Computed values

Formula	Space group	System	Method	Remark	Result	lab value
GeSb2STe3	-	sheet	GGA-PBEsol	doubtful	IP 4.43 eV	-
Sc2O3	P-3m1	(0001) surface, 11.1 Å film	GGA-PBE	-	E$_{vac}$ − E$_{CBM}$ 3.05 eV	-
silica	-	slab cut parallel to the (0001) plane, thickness t ≈ 7 Å	PBE0@PBE	-	E$_{vac}$ − E$_{CBM}$ 4.02 eV	-
MgZnSSe	P3m1	(11-20) surface, 12.1 Å film	DFT-LDA	-	IP 6.24 eV	-
α-lanthanum dicarbide	-	(001) surface, t$_{film}$ = 13.1 Å	PBE+D3(BJ)	-	N(E) within ~0.2 eV of E$_{F}$ 0.332 states/eV per atom	-
zinc-blende ZnSe	F$\bar{4}$3m	-	GGA-PBEsol	-	average volume per atom 22.4 A^3/atom	volume 22.76 Å³/atom (diffraction)
tetragonal silicon disulfide	I$\bar{4}$2d	(110) surface, t$_{film}$ = 10.0 Å	SevenNet-l3i5 (machine-learned potential)	-	surface energy per unit area 0.48 J/m^2	-
ScGe$_{2}$SbTe$_{5}$	P3m1	neutral Te$_{\mathrm{Sb}}$, supercell of 36 atoms	HSEsol	doubtful	total magnetization of the cell 0.500 Bohr magnetons; highest spin magnetic moment among all atomic sites 0.110 Bohr magnetons	-
Ti$_{3}$NbCN$_{3}$	R3m	-	GGA-PBEsol	-	unit cell dimension a 3.018 Å; lattice parameter c 29.68 Å	-
MgAl7	R-3m	-	TPSS	-	N(E) within ~0.4 eV of E$_{F}$ 0.367 states/eV per atom	-
Na$_{6}$Li$_{2}$HfO$_{6}$	P1	-	GGA-PBEsol	-	average volume per atom 12.1 A^3/atom	-
Ta$_{2}$WN$_{3}$	P$\bar{6}$2m	-	GGA-PBEsol	-	N(E) within ~0.2 eV of E$_{F}$ 0.492 states/eV per atom; polycrystalline shear modulus in the Voigt-Reuss-Hill approximation 142.7 GPa; Hill-averaged Young's modulus 376.0 GPa; stiffness matrix element C11 494.0 GPa; stiffness matrix element C12 285.9 GPa; stiffness matrix element C13 220.7 GPa	-